Relaxed structures from a DFT study of S on O's site in NbO2 (I41/a)

They can include metastable forms and reference structures, such as a clean host or a free molecule. Learned potentials proposed many of the starting structures, and made any amorphous part.

A periodic cell (Nb32O63S, charge +4), relaxed in r2SCAN with forces of up to 0.14 eV/Å left:
96
Lattice="-6.8629 -6.8629 -2.9952 -6.8629 6.8629 -2.9952 0 0 -11.981" pbc="T T T"
O -12.007 0.184 -16.481
Nb -11.846 -1.866 -16.431
Nb -8.465 5.183 -15.186
O -7.185 1.638 -14.976
O -9.997 1.656 -14.998
O -10.606 -1.779 -14.909
Nb -8.615 -1.746 -14.793
O -6.568 5.135 -14.682
Nb -5.132 -1.601 -13.672
Nb -8.612 1.836 -13.673
O -11.935 0.356 -13.513
O -5.214 3.059 -13.505
O -8.689 3.787 -13.471
O -5.088 -3.598 -13.369
O -8.496 -3.259 -13.363
O -8.554 -0.211 -13.429
O -5.173 0.335 -13.391
Nb -11.982 -1.582 -13.291
Nb -5.277 -5.15 -12.092
Nb -8.316 -1.724 -12.095
O -3.683 -1.626 -12.119
O -7.195 -5.146 -11.981
O -10.406 -1.698 -12.033
O -6.366 -1.718 -11.955
O -9.884 1.674 -11.998
O -7.281 1.718 -12.002
O -3.305 1.781 -12.004
O -6.471 5.173 -11.995
Nb -8.396 5.149 -11.866
Nb -11.884 1.695 -11.795
Nb -5.302 1.697 -11.778
Nb -1.736 1.608 -10.679
O -4.944 -3.8 -10.509
O -8.711 -3.064 -10.532
Nb -4.709 -1.853 -10.485
O -8.644 -0.392 -10.453
O -1.746 -0.33 -10.474
O -5.122 0.196 -10.451
O -5.227 3.26 -10.537
O -8.571 3.646 -10.496
Nb -8.552 -5.019 -10.361
O -11.895 0.178 -10.382
Nb -8.601 1.565 -10.384
O -6.979 -5.096 -9.08
O -7.167 1.68 -9.067
Nb -5.028 1.756 -9.058
O -3.118 1.761 -9.053
S -6.581 -1.921 -9.021
O -9.983 1.718 -9.037
Nb -8.99 -1.757 -8.85
O -3.688 -1.678 -8.886
O -6.631 5.248 -8.901
O -10.871 -1.82 -8.845
Nb -5.072 5.021 -7.7
O -8.705 -0.201 -7.611
O -1.762 -0.153 -7.633
O -8.521 3.776 -7.577
O -4.938 -3.636 -7.464
O -12.088 0.325 -7.462
O -5.085 0.352 -7.498
O -8.702 -3.235 -7.38
Nb -8.579 1.863 -7.407
O -5.17 3.075 -7.429
Nb -5.12 -1.553 -7.226
Nb -1.709 -1.649 -6.171
O -6.509 5.127 -6.182
Nb -5.28 -5.136 -6.104
Nb -8.661 -1.671 -6.127
O -7.092 1.634 -6.097
O -10.093 1.74 -6.104
O -3.223 1.726 -6.065
O -7.2 -5.07 -6.011
O -10.715 -1.669 -6.039
O -6.645 -1.695 -5.974
O -3.645 -1.693 -5.867
Nb -5.15 1.763 -5.755
Nb -8.446 5.13 -5.822
Nb -8.597 1.582 -4.674
Nb -1.676 1.605 -4.675
O -8.73 -3.03 -4.557
O -5.192 0.163 -4.586
O -5.126 -3.774 -4.541
Nb -8.664 -5.008 -4.385
Nb -5.127 -1.845 -4.366
O -8.656 -0.371 -4.429
O -1.685 -0.311 -4.428
O -5.273 3.242 -4.368
O -8.56 3.547 -4.403
Nb -5.564 5.29 -4.448
O -7.095 -5.047 -3.147
Nb -5.056 1.648 -3.06
O -3.149 1.683 -3.066
O -6.668 -1.779 -3.023
O -3.605 -1.777 -2.999
Nb -5.177 -5.114 -2.798
O -1.746 -0.114 -1.612

A periodic cell (Nb32O63S, charge +3, atomic moments summing to 0.9 μB), relaxed in r2SCAN with forces of up to 0.13 eV/Å left:
96
Lattice="-6.8629 -6.8629 -2.9952 -6.8629 6.8629 -2.9952 0 0 -11.981" pbc="T T T"
O -12.016 0.33 -16.51
Nb -8.518 5.199 -15.166
O -10.66 -1.676 -14.973
O -10.086 1.636 -14.971
O -7.026 -4.996 -14.932
Nb -12.177 1.421 -14.949
O -7.033 1.659 -14.884
Nb -8.656 -1.673 -14.797
O -6.578 5.197 -14.715
Nb -5.118 -1.902 -13.656
O -5.129 0.212 -13.579
Nb -8.58 1.903 -13.639
O -5.159 3.061 -13.452
O -8.555 3.813 -13.477
Nb -5.017 4.985 -13.543
O -8.588 -3.191 -13.411
O -8.56 -0.166 -13.426
O -12.03 0.239 -13.419
O -5.074 -3.845 -13.233
Nb -8.448 -1.671 -12.13
O -3.663 -1.627 -12.116
Nb -5.282 1.428 -12.09
O -7.203 -5.047 -11.956
O -10.46 -1.679 -12.023
O -6.471 -1.645 -12.002
O -9.914 1.706 -12.016
O -3.257 1.793 -11.98
O -6.489 5.165 -11.978
O -7.225 1.679 -11.948
Nb -11.857 1.696 -11.826
Nb -8.476 5.182 -11.816
O -5.208 3.02 -10.702
O -5.022 -3.833 -10.552
Nb -5.002 -1.931 -10.591
Nb -1.729 1.616 -10.635
O -1.661 -0.29 -10.466
O -11.985 0.135 -10.527
O -5.053 0.374 -10.522
O -8.684 -3.008 -10.447
O -8.71 -0.368 -10.409
Nb -8.591 1.666 -10.35
O -8.574 3.614 -10.434
Nb -5.161 4.977 -10.366
Nb -8.586 -5.028 -10.286
O -3.571 -1.637 -9.256
O -7.02 -4.963 -9.014
Nb -9.035 -1.692 -8.979
S -6.58 -1.645 -8.964
O -7.051 1.553 -8.963
O -3.116 1.815 -8.977
Nb -5.031 1.955 -9.01
O -6.694 5.22 -9.028
O -10.901 -1.75 -8.944
O -10.092 1.583 -8.891
Nb -5.178 4.979 -7.761
O -1.654 -0.071 -7.604
Nb -8.567 1.881 -7.61
O -4.943 -3.603 -7.475
O -8.691 -3.023 -7.478
Nb -4.707 -1.541 -7.543
O -8.741 -0.393 -7.48
O -4.937 0.382 -7.48
O -8.533 3.764 -7.548
O -12.142 0.385 -7.426
O -5.238 3.039 -7.352
Nb -5.25 -5.177 -6.23
Nb -1.827 -1.62 -6.177
O -6.534 5.197 -6.215
O -7.229 1.551 -6.052
O -7.197 -5.009 -5.987
O -10.718 -1.693 -6.047
Nb -8.346 -1.681 -5.984
O -6.468 -1.698 -6.004
O -9.95 1.716 -5.992
O -3.255 1.851 -5.972
O -3.746 -1.697 -5.784
Nb -5.288 1.678 -5.769
Nb -8.455 5.195 -5.814
O -5.091 -3.819 -4.682
O -8.685 -3.009 -4.564
Nb -1.693 1.653 -4.599
O -8.518 3.588 -4.563
O -8.642 -0.352 -4.55
O -1.706 -0.239 -4.478
O -5.147 0.142 -4.454
O -5.324 3.272 -4.464
Nb -5.528 5.338 -4.482
Nb -8.57 -5.016 -4.317
Nb -5.138 -1.888 -4.254
Nb -8.545 1.66 -4.323
Nb -5 1.712 -3.169
Nb -5.007 -4.862 -2.997
O -6.739 -1.766 -3.029
O -3.56 -1.74 -3.013
O -3.07 1.805 -2.97
O -1.697 -0.075 -1.579

A periodic cell (Nb32O63S, charge +6), relaxed in r2SCAN with forces of up to 0.43 eV/Å left:
96
Lattice="-6.8629 -6.8629 -2.9952 -6.8629 6.8629 -2.9952 0 0 -11.981" pbc="T T T"
Nb -11.823 -1.898 -16.489
O -12.094 0.213 -16.538
Nb -12.012 1.689 -15.227
Nb -8.537 5.085 -15.139
O -7.182 -5.064 -15.017
O -10.63 -1.618 -14.955
O -7.005 1.589 -14.956
O -10.092 1.64 -14.886
Nb -8.632 -1.662 -14.78
O -6.576 5.045 -14.686
Nb -5.142 -1.596 -13.655
Nb -8.542 1.867 -13.627
O -5.167 -3.656 -13.502
O -8.603 -3.224 -13.532
O -12.062 0.401 -13.465
O -5.116 3.016 -13.523
O -8.569 -0.191 -13.378
O -5.044 0.343 -13.407
O -8.528 3.774 -13.39
Nb -12.013 -1.582 -13.328
O -3.686 -1.831 -12.116
Nb -8.408 -1.74 -12.107
O -6.462 -1.72 -11.982
O -10.458 -1.627 -11.983
O -7.206 1.653 -12.004
Nb -11.818 1.771 -11.988
O -6.46 5.244 -12.003
O -7.083 -5.034 -11.885
O -9.913 1.695 -11.926
O -3.158 1.772 -11.944
Nb -5.292 1.72 -11.841
Nb -8.401 5.224 -11.813
Nb -8.597 -5.03 -10.595
O -1.68 -0.31 -10.583
O -5.143 3.308 -10.598
O -8.467 3.615 -10.56
O -5.019 -3.841 -10.497
Nb -4.974 -1.785 -10.493
O -8.613 -0.339 -10.45
O -5.056 0.208 -10.488
O -12.068 0.365 -10.517
O -8.759 -3.039 -10.406
Nb -1.712 1.586 -10.334
Nb -8.513 1.682 -10.311
O -3.506 -1.683 -9.157
Nb -5.191 1.776 -9.184
Nb -9.058 -1.612 -9.002
O -10.082 1.6 -8.98
O -7.177 -5.001 -8.926
S -6.638 -1.942 -8.941
O -10.924 -1.719 -8.894
O -3.22 1.763 -8.937
O -6.674 5.161 -8.95
O -7.088 1.551 -8.767
Nb -5.149 5.108 -7.698
Nb -4.867 -1.577 -7.563
O -5.016 -3.83 -7.459
O -8.787 -3.026 -7.453
O -8.714 -0.387 -7.478
O -12.143 0.25 -7.518
O -4.979 0.327 -7.486
Nb -8.631 1.844 -7.537
O -5.157 3.141 -7.485
O -8.554 3.727 -7.464
O -1.717 -0.115 -7.336
O -6.544 5.205 -6.182
Nb -1.811 -1.723 -6.14
O -7.262 -5.04 -6
Nb -8.385 -1.761 -6.003
O -10.757 -1.686 -6.042
O -6.492 -1.728 -6.024
O -10.017 1.637 -6.006
O -7.183 1.603 -6.002
Nb -11.959 1.705 -5.978
Nb -5.249 1.762 -5.956
Nb -5.265 -5.153 -5.909
O -3.725 -1.878 -5.863
O -3.123 1.806 -5.914
Nb -8.475 5.151 -5.799
O -5.045 0.218 -4.711
O -5.185 -3.72 -4.565
O -8.667 -0.382 -4.564
Nb -1.685 1.609 -4.603
O -8.574 3.52 -4.632
O -8.702 -3.038 -4.532
O -1.731 -0.294 -4.501
O -5.183 3.181 -4.466
Nb -5.597 5.14 -4.438
Nb -5.127 -1.709 -4.318
Nb -8.587 1.611 -4.33
O -6.71 -1.716 -3.091
Nb -5.034 1.596 -3.125
O -3.602 -1.744 -3.016
O -3.046 1.73 -2.996
O -1.715 -0.145 -1.503
Nb -1.807 1.788 -1.323

A periodic cell (Nb32O63S, charge +5, atomic moments summing to 1 μB), relaxed in r2SCAN with forces of up to 0.23 eV/Å left:
96
Lattice="-6.8629 -6.8629 -2.9952 -6.8629 6.8629 -2.9952 0 0 -11.981" pbc="T T T"
O -12.01 0.187 -16.481
Nb -11.842 -1.863 -16.436
Nb -8.465 5.188 -15.184
O -7.199 1.642 -14.981
O -9.992 1.659 -15.007
O -10.607 -1.78 -14.913
Nb -8.617 -1.742 -14.799
O -6.567 5.145 -14.685
Nb -5.13 -1.607 -13.671
Nb -8.621 1.824 -13.676
O -11.927 0.353 -13.513
O -5.224 3.063 -13.505
O -8.685 3.799 -13.476
O -5.085 -3.603 -13.363
O -8.491 -3.258 -13.364
O -8.546 -0.21 -13.434
O -5.176 0.335 -13.394
Nb -11.969 -1.59 -13.286
Nb -5.284 -5.154 -12.086
Nb -8.313 -1.725 -12.107
O -3.68 -1.62 -12.118
O -7.202 -5.158 -11.971
O -10.397 -1.695 -12.031
O -6.366 -1.714 -11.951
O -9.881 1.685 -12.005
O -7.286 1.736 -12.004
O -3.301 1.786 -12.001
O -6.479 5.173 -11.987
Nb -8.393 5.142 -11.915
Nb -11.893 1.693 -11.801
Nb -5.297 1.695 -11.784
Nb -1.734 1.618 -10.674
O -4.951 -3.801 -10.506
O -8.712 -3.073 -10.546
Nb -4.715 -1.852 -10.489
O -1.747 -0.334 -10.466
O -5.124 0.203 -10.45
O -5.223 3.256 -10.547
O -8.583 3.698 -10.486
Nb -8.562 -5.047 -10.353
O -8.661 -0.386 -10.45
O -11.894 0.182 -10.379
Nb -8.599 1.575 -10.405
O -6.983 -5.104 -9.075
O -9.983 1.714 -9.051
O -7.172 1.679 -9.078
S -6.586 -1.902 -9.016
Nb -5.025 1.757 -9.048
O -3.115 1.751 -9.049
Nb -8.99 -1.777 -8.918
O -3.692 -1.683 -8.89
O -6.633 5.251 -8.907
O -10.865 -1.817 -8.844
Nb -5.068 5.026 -7.702
O -8.714 -0.262 -7.586
O -1.766 -0.204 -7.636
O -8.527 3.775 -7.566
O -4.937 -3.637 -7.47
O -12.091 0.325 -7.47
O -5.083 0.346 -7.502
O -8.715 -3.188 -7.379
Nb -8.587 1.849 -7.444
O -5.174 3.077 -7.425
Nb -5.115 -1.561 -7.229
O -6.511 5.131 -6.187
Nb -5.289 -5.133 -6.102
Nb -8.656 -1.675 -6.082
Nb -1.712 -1.637 -6.115
O -7.111 1.612 -6.119
O -10.09 1.719 -6.122
O -3.239 1.722 -6.062
O -7.21 -5.059 -6.024
O -10.715 -1.673 -6.038
O -6.65 -1.696 -5.979
O -3.645 -1.684 -5.854
Nb -5.168 1.759 -5.76
Nb -8.447 5.139 -5.822
Nb -8.601 1.605 -4.69
Nb -1.689 1.626 -4.68
O -8.727 -3.028 -4.558
O -5.206 0.164 -4.584
O -5.125 -3.774 -4.543
Nb -5.566 5.29 -4.452
Nb -8.666 -5.021 -4.388
Nb -5.132 -1.843 -4.362
O -8.657 -0.369 -4.439
O -1.692 -0.307 -4.422
O -5.282 3.243 -4.377
O -8.564 3.551 -4.408
O -7.098 -5.047 -3.15
Nb -5.063 1.65 -3.058
O -3.155 1.697 -3.074
O -6.67 -1.785 -3.015
O -3.605 -1.775 -3.001
Nb -5.178 -5.113 -2.803
O -1.749 -0.111 -1.612
